| formula | symmetry | case | method | remark | result | observed |
|---|---|---|---|---|---|---|
| In2Ga3P5 | R3m | -2.25% biaxial strain in the (0001) plane | PBE | - | hole mass (harmonic mean over directions) 0.211 m_e | - |
| Fe6PtNi | P4/mmm | -0.75% uniaxial strain along [110] | PET-OMat-S (machine-learned potential) | doubtful: it relaxed to a cell whose proportions differ from the given one's by over 8% | energy relative to the unstrained cell 0.176 meV/atom; uniaxial stress, positive in tension -0.633 GPa | - |
| MoCSi | I4mm | - | PET-OMAD-S (machine-learned potential) | - | lowest optical phonon at the zone centre (negative if imaginary) 182.8 cm⁻¹ | - |
| NiAs-type CrSe | - | - | WC | not the ground state | density of states within about 0.2 eV of the Fermi level 0.594 states/eV per atom; spin polarisation near the Fermi level 36.55 %; largest spin moment on one atom 3.453 μB | ordered moment 2.9 μB (powder, for Cr, in the basal plane, neutron diffraction) |
| AgPb2Sn2 | Ccc2 | - | LAK | doubtful: it includes the strain energy of another functional's geometry | energy of formation 0.24 eV/atom | - |
| KZn4As3 | P4/mmm | - | r2SCAN | - | energy of formation -0.39 eV/atom | - |
| Ag2GaAlS4 | Fmm2 | - | PET-MAD-S 1.6 (machine-learned potential) | - | energy relative to the I-4 order 28.14 meV/atom | - |
| GaBAsSb | R3m | - | LDA | - | energy of formation 0.23 eV/atom | - |
| Nb4CN3 | P3m1 | P3m1 chemical order, 12% hetero-pairs | PBE | - | density of states within about 0.4 eV of the Fermi level 0.421 states/eV per atom | - |
| Pb2TeSeO6 | Pm | uniaxially strained by -3% along [010] | PBEsol | - | lattice constant a 4.478 Å; lattice constant b 5.503 Å; lattice constant c 6.708 Å; density 7.450 g/cm³; mean distance to the nearest neighbour 1.942 Å; shortest distance from O to its first shell of neighbours 1.705 Å | - |
| CdNi7O8 | Amm2 | - | PBE+U | - | energy of formation -1.08 eV/atom | - |
| Ge5Si3 | P3m1 | at 2 GPa | Tersoff (force field) | - | lowest optical phonon at the zone centre (negative if imaginary) 79.05 cm⁻¹ | - |
| Ti2Ru4IrAl3 | P4mm | -1.6% biaxial strain in the (001) plane | SevenNet-0 (machine-learned potential) | - | energy relative to the unstrained cell 5.615 meV/atom; mean in-plane stress, positive in tension -4.215 GPa | - |
| InGaPAs | P-4m2 | biaxial ε∥ = -0.75%, (001) plane | PET-MAD-S 1.6 (machine-learned potential) | - | lowest optical phonon at the zone centre (negative if imaginary) 50.61 cm⁻¹ | - |
| Au2PbPSb | Amm2 | - | SevenNet-0 (machine-learned potential) | - | volume 26.4 Å³/atom | - |
| Al2PSb | R3m | uniaxially strained by -1% along [0001] | PET-MAD-S 1.6+D3(BJ) (machine-learned potential) | - | energy relative to the unstrained cell 0.883 meV/atom; uniaxial stress, positive in tension -1.156 GPa | - |